Simulation summary

CaMgZnSi2 (I-4m2); mBEEF; N(E) within ~0.2 eV of E_F 0.196 states/eV per atom
Ag2FeSnS4 (Fmm2), +2% biaxial strain in (001), no Poisson relaxation; PBEsol; maximum local spin moment 3.113 μB; strain energy per atom 6.981 meV atom⁻¹; direction-averaged in-plane stress σ_ip (positive for tension) 2.554 GPa
AlGaTe2 (P4/nmm), -1.5% biaxial strain in (001), no Poisson relaxation; PBEsol (remark: doubtful: the k-mesh, or the interpolation on it, may be too coarse); N(E) within ~0.2 eV of E_F 0.423 states/eV per atom
Zr6NO (R-3); HSE06; N(E) within ~0.2 eV of E_F 0.399 states/eV per atom
BaAg2SiS3Se (Cmm2); r2SCAN; ΔH_f -1.04 eV/atom
In3GaAs3Sb (Amm2), on the lattice of In3GaP3Sb; MACE-MPA-0 (machine-learned potential); bulk modulus B_0 73 GPa
Lu2C2N4O (C2/c), -1% biaxial strain in the (001) plane; PET-OMAD-S (machine-learned potential); V/N 11.0 Å3/atom
LiYTi2O6 (R3); r2SCAN; V/N 10.9 Å3/atom
Ag2CuSiS2Se2 (C2); PET-MAD-S 1.6 (machine-learned potential); G_VRH 17.06 GPa; Hill Young's modulus E_H 46.74 GPa; Poisson's ratio (Hill) 0.370; longitudinal wave velocity of the polycrystalline aggregate 4.028 km/s; transverse wave speed c_T in a polycrystalline solid 1.832 km/s; elastic-constant Debye temperature T_D 220.8 K
TaSn2SSe5 (P3m1), -2.25% equibiaxial strain in (0001); SCAN; theoretical band-gap energy 0.00 eV
LaYFe2CSi2 (Cm), +2.4% uniaxial strain along [010]; r2SCAN; lattice parameter along the a axis 10.72 angstrom; lattice parameter b 4.068 angstrom; c-axis length 6.920 angstrom; D_calc 5.809 g/cc; ⟨d_NN⟩ 2.178 angstrom; distance from carbon to the closest atom in its first coordination shell 1.779 angstrom
V3Nb2 (R-3m); PBEsol; V/N 14.8 Å3/atom
Nb2MnIr3 (Cmmm), spin-parallel state; r2SCAN; theoretical band-gap energy 0.00 eV
C7H8O2Se (P-1); OFR2; theoretical band-gap energy 2.52 eV
WCoFe6 (Fmmm); r2SCAN; N(E) within ~0.2 eV of E_F 0.946 states/eV per atom; spin polarization near the Fermi level -45.74 %; maximum local spin moment 2.528 μB
CuGa2AsS2 (I-4m2); PBEsol; V/N 19.7 Å3/atom
Pb2NiWO6 (C2/m); PBEsol (remark: doubtful); directionally averaged hole effective mass (harmonic mean) 0.827 m_e
PtCuO2 (R-3m); TM; N(E) within ~0.2 eV of E_F 0.844 states/eV per atom
MnPt5Sb (P4/mmm); HSE06 (remark: doubtful: it includes the strain energy of another functional's geometry); ΔH_f -0.57 eV/atom
CdZn4O5 (I4/mmm), -1% equibiaxial strain in (001); r2SCAN; theoretical E_g (direct) 2.288 eV
Fe2NiPt (P4/mmm); PBEsol; longitudinal wave velocity of the polycrystalline aggregate 5.329 km/s; transverse wave speed c_T in a polycrystalline solid 2.883 km/s; elastic-constant Debye temperature T_D 416.8 K
ZnTe (R3m); TM; V/N 27.8 Å3/atom [expt.: ZnTe (F-43m): volume = 28.22 Å³/atom (diffraction)]
Cs2NaLi2Br5 (P1); PET-OMAD-S+D3(BJ) (machine-learned potential); V/N 29.6 Å3/atom
Cl (Cmce), pressure: 6 GPa; r2SCAN+D3(BJ); lowest ω_opt(Γ) (< 0 if imaginary) 74.35 cm⁻¹
MgCu8 (I4/mmm); PBEsol; ΔH_f -0.01 eV/atom
RbAg2AuS2 (C2/m), 33% unlike-species pairs, C2/m ordering; PBEsol; V/N 27.4 Å3/atom
Ca2HgO3 (P-3m1); SevenNet-0+D3(BJ) (machine-learned potential); lowest ω_opt(Γ) (< 0 if imaginary) 84.11 cm⁻¹
KFe2S2 (I4/mmm); PBEsol; ΔH_f -0.79 eV/atom
GaSbO4 (Pnc2); PBEsol (remark: doubtful: two programs disagree under PBEsol; without LO-TO splitting); top zone-centre optical mode 758 cm⁻¹
BeMn2Se2Te (P3m1); MACE-MPA-0 (machine-learned potential) (remark: not the ground state; without LO-TO splitting); top zone-centre optical mode 488 cm⁻¹
CrVTiN3 (P3m1); LDA (remark: not the ground state); net spin moment 0.31 μB/atom
MgCd2SSe2 (Cm); PET-OMat-S+D3(BJ) (machine-learned potential); lowest ω_opt(Γ) (< 0 if imaginary) 42.77 cm⁻¹